[HSE] Ni4Au2Sn7, (001)-oriented slab, film thickness ~8 Å, plane indexed on the ordered lattice, Pb replacing the outermost Sn atoms: calculated VBM–CBM gap = 0.00 eV
[GGA-PBEsol] Ni5CuAl4 in P4/mmm, (110) face, slab thickness = 6.1 Å: calculated VBM–CBM gap = 0.00 eV
[SOGGA] PuPt2Si2 in P4/nmm (remark: not the ground state): calculated VBM–CBM gap = 0.00 eV
[HSE] Mg2ZrIr3 in Cmmm: calculated VBM–CBM gap = 0.00 eV
[HISS] Ti5NbIr6 in Immm, (010) surface, 10.5 Å film: calculated VBM–CBM gap = 0.00 eV
[GLLB-SC] Hf3S2Se2Te2 in C2: calculated VBM–CBM gap = 0.78 eV
[vdW-DF3-opt2] IrRhAl4 in C2/m, (010) surface, 3.6 Å film: calculated VBM–CBM gap = 0.00 eV
[HSE] ScBiSe in P4/nmm, (110) surface, 8.1 Å film: calculated VBM–CBM gap = 0.00 eV
[r²SCAN] L12 TmAl3, (111) face, slab thickness = 4.8 Å: calculated VBM–CBM gap = 0.00 eV
[HSE] YTaGe in P4/nmm, (100) face, slab thickness = 4.0 Å: calculated VBM–CBM gap = 0.00 eV
[HISS] BaCaSn, (001) film, about 10 Å thick, with Sr for the outermost Ba: calculated VBM–CBM gap = 0.64 eV
[HISS] molybdenum ditelluride (MoTe2) in P-6m2, nanosheet, 4 layers thick: calculated VBM–CBM gap = 1.41 eV; vs measured: MoTe2 (phase not stated): optical gap = 1.1 eV (monolayer, direct gap)
[DFT-LDA] CoPtNi2Si5 in P3m1: calculated VBM–CBM gap = 0.00 eV
[HSE] Ru2CoCuAl2 in P4/mmm: calculated VBM–CBM gap = 0.00 eV
[HSE] radium telluride (RaTe), (110)-oriented slab, around 13 Å in thickness: calculated VBM–CBM gap = 2.04 eV
[HSE] Ni2Al5 in C2/c, (001) face, slab thickness = 16.5 Å: calculated VBM–CBM gap = 0.00 eV
[HISS] monoclinic zirconia in P21/c, (110) face, slab thickness = 3.6 Å: calculated VBM–CBM gap = 6.20 eV; vs measured: bulk ZrO2 (P21/c): band gap = 5.5 eV
[HSE] Pd5Ag2 in C2/c, (001) face, slab thickness = 10.7 Å: calculated VBM–CBM gap = 0.00 eV
[DFT-LDA] Ti3Fe2Ga in P4/mmm, (101) face, slab thickness = 8.3 Å: calculated VBM–CBM gap = 0.00 eV
[DD-RSH-CAM] ordered CdSi0.5Ge0.5P2 in I-4: calculated VBM–CBM gap = 2.00 eV
[HSE03] CaAuCuGe2 in I-4m2, (100) face, slab thickness = 10.6 Å: calculated VBM–CBM gap = 0.00 eV
[HSE] Sr2IrO3 in Immm: calculated VBM–CBM gap = 0.00 eV
[HSE] HgBiAs in R3m, (11-20) face, slab thickness = 8.0 Å: calculated VBM–CBM gap = 0.92 eV
[HISS] Ba4SbTe2Br in I4/mmm, (100) face, slab thickness = 3.4 Å: calculated VBM–CBM gap = 1.46 eV
[HSE06+D3] ZrOHBr in R3m: calculated VBM–CBM gap = 4.58 eV
[r²SCAN] InGaAl3O8 in Cm: calculated VBM–CBM gap = 0.00 eV
[r²SCAN] Ba3Sr4 in I4/mmm, (101) face, slab thickness = 4.7 Å: calculated VBM–CBM gap = 0.00 eV
[DFT-LDA] CuSn2 in Fm-3m, (311) face, slab thickness = 9.6 Å: calculated VBM–CBM gap = 0.00 eV
[rMS-RPBEl] CaRhZn in Pnma: calculated VBM–CBM gap = 0.00 eV
[HSE] ordered Hf0.5Ti0.5Ni in P21/m, (100) face, slab thickness = 9.5 Å: calculated VBM–CBM gap = 0.00 eV
[GGA-PBEsol] ordered In0.5Al0.5As0.5Sb0.5 in P3m1, (11-20) face, slab thickness = 10.8 Å: calculated VBM–CBM gap = 0.84 eV
[HSE] RhCu2Al3 in P4/mmm, (110) surface, 10.7 Å film: calculated VBM–CBM gap = 0.00 eV